First-principles data

tetragonal GaLi2Te4Tl (I-4, #82) ([001] axis strained uniaxially by +2%) was studied in r²SCAN, where its volume equals 32.4 Å3/atom.

Within LDA, tetragonal As2Ca4Cs4PSb (I4mm, #107) is found to have a volume of 35.4 Å3/atom.

Within r²SCAN+D3(BJ), monoclinic O3S (P2_1/c, #14) is found to have a volume of 13.0 Å3/atom. In experiments on O3S (P21/c), the volume is 13.78 Å³/atom (diffraction).

tetragonal ordered Mg0.5Zn0.5O (P4/nmm, #129) (periodic 4/4 multilayer) was studied in rigid-ion Morse (force field), where its volume equals 9.3 Å3/atom.

Within HSE06+D3(BJ), rhombohedral HfO6Sn2 (R-3, #148) (at 2 GPa) is found to have a volume of 12.7 Å3/atom.

Ag2CdSnSe4 (I-42m) (+3% biaxial strain in the (110) plane) was studied in PET-OMat-S (machine-learned potential), where its volume equals 29.9 Å3/atom.

Within PET-OMat-S (machine-learned potential), monoclinic GaIn2P3Y6 (C2/m, #12) (+0.5% (010) biaxial strain) is found to have a volume of 25.9 Å3/atom.

orthorhombic GaNi2Y2 (Immm, #71) (+0.75% (001) biaxial strain) was studied in GGA-PBEsol, where its volume equals 18.0 Å3/atom.

Within SevenNet-0 (machine-learned potential), monoclinic BFe2 (C2/m, #12) is found to have a volume of 9.2 Å3/atom. When BFe2 (I4/mcm) is measured, the volume is 9.24 Å³/atom (diffraction).

rhombohedral ordered Sn0.9Si0.1 (R3m, #160) (+3% (0001) biaxial strain) was studied in r²SCAN, where its volume equals 35.3 Å3/atom.

monoclinic AgSn (P2_1/m, #11) was studied in HSE06, where its volume equals 22.1 Å3/atom.

tetragonal AuPtSr2 (P4/mmm, #123) was studied in TM, where its volume equals 25.6 Å3/atom.

Rb3Cl2Br (P-3m1) was studied in LDA, where its volume equals 33.8 Å3/atom.

orthorhombic ordered Si0.5Ge0.5 (Imm2, #44) (at 1.5 GPa) was studied in PET-OMat-S (machine-learned potential), where its volume equals 22.7 Å3/atom.

Within r²SCAN+SOC, orthorhombic AgHf4Pd (Cmmm, #65) is found to have a volume of 19.8 Å3/atom.

Within HSE06, monoclinic AlHfZr (Pm, #6) is found to have a volume of 20.8 Å3/atom.

Within MACE-MPA-0 (machine-learned potential), tetragonal CoHg2Ni (P4/mmm, #123) is found to have a volume of 15.8 Å3/atom.

orthorhombic Ag4HfMg (Cmmm, #65) (at 6 GPa) was studied in HSE03, where its volume equals 17.3 Å3/atom.

wurtzite MgTe (P63mc) was studied in vdW-DF3-opt2, where its volume equals 33.8 Å3/atom. Experiment gives it a volume of 33.00 Å³/atom (diffraction).

rhombohedral BaTiO3 (R3m) (at 10 GPa) was studied in r²SCAN, where its volume equals 12.2 Å3/atom. Experimentally, BaTiO3 (R3m) at ambient pressure has a volume of 12.84 Å³/atom (diffraction).

Within PET-OMat-S (machine-learned potential), NaMg2AlS4 (I-42m) (-1.2% biaxial strain in the (100) plane) is found to have a volume of 23.0 Å3/atom.

Within LAK, tetragonal AgInTiZn (P4mm, #99) is found to have a volume of 18.5 Å3/atom.

tetragonal HfNbPdTi (P4mm, #99) was studied in GGA-PBEsol, where its volume equals 17.2 Å3/atom.

Within HSE06, monoclinic Cu3SSeTl (C2/m, #12) is found to have a volume of 19.6 Å3/atom.

PdSbAs (Pmn21) (+0.8% biaxial strain in the (001) plane) was studied in r²SCAN+SOC, where its volume equals 21.6 Å3/atom.

Within r²SCAN, tetragonal FMg2N (I4_1/amd, #141) is found to have a volume of 10.9 Å3/atom. As measured, FMg2N (I41/amd) has a volume of 11.00 Å³/atom (diffraction).

monoclinic Cu2GeS3TeZn (Cm, #8) was studied in GGA-PBEsol, where its volume equals 20.0 Å3/atom.

Within PET-OMat-S (machine-learned potential), orthorhombic Be2CdS2Se (Imm2, #44) is found to have a volume of 18.5 Å3/atom.

Sn2TiSe6 (R-3) was studied in HSE06+D3(BJ), where its volume equals 23.6 Å3/atom.

cubic AlMgScY (F-43m, #216) was studied in r²SCAN, where its volume equals 22.8 Å3/atom.

Within MACE-MPA-0 (machine-learned potential), monoclinic LiMg3O4Tl (Cm, #8) is found to have a volume of 13.1 Å3/atom.

ferroelectric NNaO2 was studied in HSE06, where its volume equals 13.5 Å3/atom. In experiments on it, the volume is 13.00 Å³/atom (30 K, diffraction).